First-principles data

[RPBE] rock-salt RbBr in Fm-3m (remark: without LO-TO splitting): top zone-centre optical mode = 62 1/cm; vs experiment: RbBr (Fm-3m): highest zone-centre phonon = 88 cm⁻¹ (film, far-infrared transmission)
[WC] TiSiO4 in F-43m (remark: without LO-TO splitting): top zone-centre optical mode = 1070 1/cm
[PET-OMAD-S (machine-learned potential)] NaLaAl₂As₂ in No. 6 (remark: without LO-TO splitting): top zone-centre optical mode = 297 1/cm
[PET-OMAD-S+D3(BJ) (machine-learned potential)] 2H-SnS2 in P-3m1, +3% biaxial strain in the (0001) plane, other dimensions held (remark: without LO-TO splitting): top zone-centre optical mode = 314 1/cm; vs experiment: unstrained SnS2 (P-3m1): highest zone-centre phonon = 339 cm⁻¹ (single crystal, room-temperature far-infrared reflectivity)
[r2SCAN] cubic cadmium(II) selenide in No. 216, at p = 8 GPa (remark: without LO-TO splitting): top zone-centre optical mode = 201 1/cm; vs experiment: CdSe (zincblende, F-43m) at ambient pressure: zone-centre TO phonon = 169 cm⁻¹ (300 K)
[PBE] GaAlO₃, ultrathin sheet (remark: without LO-TO splitting): top zone-centre optical mode = 801 1/cm
[PET-MAD-S 1.6 (machine-learned potential)] NiTi in No. 11 (remark: without LO-TO splitting): top zone-centre optical mode = 256 1/cm
[LDA] GaAl2As2Sb in P3m1 (remark: without LO-TO splitting): top zone-centre optical mode = 373 1/cm
[PET-OMAD-S (machine-learned potential)] Ga₂NAs in No. 115 (remark: without LO-TO splitting): top zone-centre optical mode = 471 1/cm
[PET-MAD-S 1.6 (machine-learned potential)] rock salt zirconium(III) nitride in No. 225, (001)-plane biaxial strain: +1.2% (remark: without LO-TO splitting): top zone-centre optical mode = 483 1/cm
[rev-vdW-DF2] arsenous iodide (AsI₃) in No. 173, lattice fixed to that of PI₃ (remark: without LO-TO splitting): top zone-centre optical mode = 194 1/cm; vs experiment: unstrained AsI3 (R-3): highest zone-centre phonon = 216 cm⁻¹ (solid-state vibrational spectra)
[PBEsol+D3] trigonal tellurium, [112̄0] axis strained by +1.6%, remaining dimensions unchanged (remark: without LO-TO splitting): top zone-centre optical mode = 125 1/cm; vs experiment: unstrained Te (crystalline tellurium, P3121): highest zone-centre phonon = 142 cm⁻¹ (Raman scattering)
[r2SCAN] SnSi₁₁ in No. 115 (remark: without LO-TO splitting): top zone-centre optical mode = 504 1/cm
[PET-OMat-S (machine-learned potential)] ordered Hg₀.₂Cd₀.₈S in No. 160 (remark: without LO-TO splitting): top zone-centre optical mode = 280 1/cm
[MACE-MPA-0 (machine-learned potential)] WC-type zirconium monotelluride, (0001)-plane biaxial strain: +1.5% (remark: without LO-TO splitting): top zone-centre optical mode = 176 1/cm
[SevenNet-l3i5 (machine-learned potential)] MoSi2-type Hf₂Cu (remark: without LO-TO splitting): top zone-centre optical mode = 154 1/cm
[PBEsol] ordered Sc₀.₅Al₀.₅N in No. 12, (010)-plane biaxial strain: -1.6% (remark: without LO-TO splitting): top zone-centre optical mode = 735 1/cm
[r2SCAN+rVV10] TaSnS₄ in No. 187 (remark: without LO-TO splitting): top zone-centre optical mode = 392 1/cm
[PET-MAD-S 1.6 (machine-learned potential)] MgCd₂HgS₄ in No. 38 (remark: without LO-TO splitting): top zone-centre optical mode = 328 1/cm
[PET-OMat-S (machine-learned potential)] Sn3GeSi in R3m (remark: without LO-TO splitting): top zone-centre optical mode = 350 1/cm
[PET-OMAD-S (machine-learned potential)] CuAl in No. 187, uniaxial strain ∥ [0001]: -0.75% (remark: without LO-TO splitting): top zone-centre optical mode = 311 1/cm
[SevenNet-0 (machine-learned potential)] strontium dichloride (SrCl₂) in No. 58, lattice fixed to that of CaCl₂ (remark: without LO-TO splitting): top zone-centre optical mode = 243 1/cm
[PBE] cubic lanthanum aluminium oxide, (001)-plane biaxial strain: -1% (remark: without LO-TO splitting): top zone-centre optical mode = 681 1/cm
[revPBE+D3(BJ)] trigermanium tetranitride (Ge₃N₄) in No. 220 (remark: without LO-TO splitting): top zone-centre optical mode = 825 1/cm; vs experiment: Ge3N4 (Fd-3m): highest zone-centre phonon = 856 cm⁻¹ (powder, Raman spectroscopy)